a learned potential, on a structure that the potential relaxed and DFT didn't run on Au3Bi3CaCeEu2O18Y2 [No. 1] finished: mean atomic volume of the structure optimised with a machine-learned potential and not with DFT = 14.13 A^3/atom, MLIP formation energy (MLIP-relaxed structure, no DFT relaxation) = -2.193 eV per atom, MLIP energy above competing phases (MLIP-relaxed structure, no DFT relaxation) = 61 meV/atom
a learned potential, on a structure that the potential relaxed and DFT didn't run on Al4LaRh2Si2 [No. 123] finished: mean atomic volume of the structure optimised with a machine-learned potential and not with DFT = 16.41 A^3/atom, MLIP formation energy (MLIP-relaxed structure, no DFT relaxation) = -0.755 eV per atom, MLIP energy above competing phases (MLIP-relaxed structure, no DFT relaxation) = 53 meV/atom
a learned potential, on a structure that the potential relaxed and DFT didn't run on CFe3Ti5 [No. 123] finished: mean atomic volume of the structure optimised with a machine-learned potential and not with DFT = 12.92 A^3/atom, MLIP formation energy (MLIP-relaxed structure, no DFT relaxation) = -0.385 eV per atom, MLIP energy above competing phases (MLIP-relaxed structure, no DFT relaxation) = 50 meV/atom
a learned potential, on a structure that the potential relaxed and DFT didn't run on B4Co8Re3Ta [No. 6] finished: mean atomic volume of the structure optimised with a machine-learned potential and not with DFT = 10.09 A^3/atom, MLIP formation energy (MLIP-relaxed structure, no DFT relaxation) = -0.232 eV per atom, MLIP energy above competing phases (MLIP-relaxed structure, no DFT relaxation) = 44 meV/atom
a learned potential, on a structure that the potential relaxed and DFT didn't run on Bi2O5Zr [No. 9] finished: mean atomic volume of the structure optimised with a machine-learned potential and not with DFT = 15.26 A^3/atom, MLIP formation energy (MLIP-relaxed structure, no DFT relaxation) = -2.099 eV per atom, MLIP energy above competing phases (MLIP-relaxed structure, no DFT relaxation) = 68 meV/atom
a learned potential, on a structure that the potential relaxed and DFT didn't run on Ru5Si6 [No. 4] finished: mean atomic volume of the structure optimised with a machine-learned potential and not with DFT = 13.57 A^3/atom, MLIP formation energy (MLIP-relaxed structure, no DFT relaxation) = -0.525 eV per atom, MLIP energy above competing phases (MLIP-relaxed structure, no DFT relaxation) = 117 meV/atom
a learned potential, on a structure that the potential relaxed and DFT didn't run on AgAlTi2O6 [C2/m] finished: mean atomic volume of the structure optimised with a machine-learned potential and not with DFT = 12.00 A^3/atom, MLIP formation energy (MLIP-relaxed structure, no DFT relaxation) = -2.812 eV per atom, MLIP energy above competing phases (MLIP-relaxed structure, no DFT relaxation) = 52 meV/atom
a learned potential, on a structure that the potential relaxed and DFT didn't run on H2HfO [No. 59] finished: mean atomic volume of the structure optimised with a machine-learned potential and not with DFT = 7.78 A^3/atom, MLIP formation energy (MLIP-relaxed structure, no DFT relaxation) = -1.661 eV per atom, MLIP energy above competing phases (MLIP-relaxed structure, no DFT relaxation) = 6 meV/atom
a learned potential, on a structure that the potential relaxed and DFT didn't run on Bi2Li3NaTl2 [No. 164] finished: mean atomic volume of the structure optimised with a machine-learned potential and not with DFT = 23.46 A^3/atom, MLIP formation energy (MLIP-relaxed structure, no DFT relaxation) = -0.370 eV per atom, MLIP energy above competing phases (MLIP-relaxed structure, no DFT relaxation) = 43 meV/atom
a learned potential, on a structure that the potential relaxed and DFT didn't run on N6P3Ti [No. 96] finished: mean atomic volume of the structure optimised with a machine-learned potential and not with DFT = 11.73 A^3/atom, MLIP formation energy (MLIP-relaxed structure, no DFT relaxation) = -0.546 eV per atom, MLIP energy above competing phases (MLIP-relaxed structure, no DFT relaxation) = 71 meV/atom
a learned potential, on a structure that the potential relaxed and DFT didn't run on Ni2O4Sr [No. 2] finished: mean atomic volume of the structure optimised with a machine-learned potential and not with DFT = 11.82 A^3/atom, MLIP formation energy (MLIP-relaxed structure, no DFT relaxation) = -1.693 eV per atom, MLIP energy above competing phases (MLIP-relaxed structure, no DFT relaxation) = 51 meV/atom
a learned potential, on a structure that the potential relaxed and DFT didn't run on CaNa4Te9Ti4 [No. 139] finished: mean atomic volume of the structure optimised with a machine-learned potential and not with DFT = 26.85 A^3/atom, MLIP formation energy (MLIP-relaxed structure, no DFT relaxation) = -0.916 eV per atom, MLIP energy above competing phases (MLIP-relaxed structure, no DFT relaxation) = 129 meV/atom
a learned potential, on a structure that the potential relaxed and DFT didn't run on Ga2Se3 [No. 20] finished: mean atomic volume of the structure optimised with a machine-learned potential and not with DFT = 24.83 A^3/atom, MLIP formation energy (MLIP-relaxed structure, no DFT relaxation) = -0.666 eV per atom, MLIP energy above competing phases (MLIP-relaxed structure, no DFT relaxation) = 83 meV/atom [observed: Ga2Se3 (Cc): volume = 24.56 Å³/atom (diffraction); Ga2Se3 (phase not stated): formation enthalpy = -406 kJ/mol]
a learned potential, on a structure that the potential relaxed and DFT didn't run on CuO [No. 55] finished: mean atomic volume of the structure optimised with a machine-learned potential and not with DFT = 10.24 A^3/atom, MLIP formation energy (MLIP-relaxed structure, no DFT relaxation) = -0.730 eV per atom, MLIP energy above competing phases (MLIP-relaxed structure, no DFT relaxation) = 34 meV/atom [observed: CuO (C2/c): volume = 10.11 Å³/atom (diffraction); CuO (monoclinic, C2/c): formation enthalpy = -156 kJ/mol, or -0.808 eV/atom]
a learned potential, on a structure that the potential relaxed and DFT didn't run on Fe2Ni3Si [No. 194] finished: mean atomic volume of the structure optimised with a machine-learned potential and not with DFT = 11.40 A^3/atom, MLIP formation energy (MLIP-relaxed structure, no DFT relaxation) = -0.200 eV per atom, MLIP energy above competing phases (MLIP-relaxed structure, no DFT relaxation) = 104 meV/atom
a learned potential, on a structure that the potential relaxed and DFT didn't run on Al3Fe2Pd [No. 123] finished: mean atomic volume of the structure optimised with a machine-learned potential and not with DFT = 12.42 A^3/atom, MLIP formation energy (MLIP-relaxed structure, no DFT relaxation) = -0.495 eV per atom, MLIP energy above competing phases (MLIP-relaxed structure, no DFT relaxation) = 11 meV/atom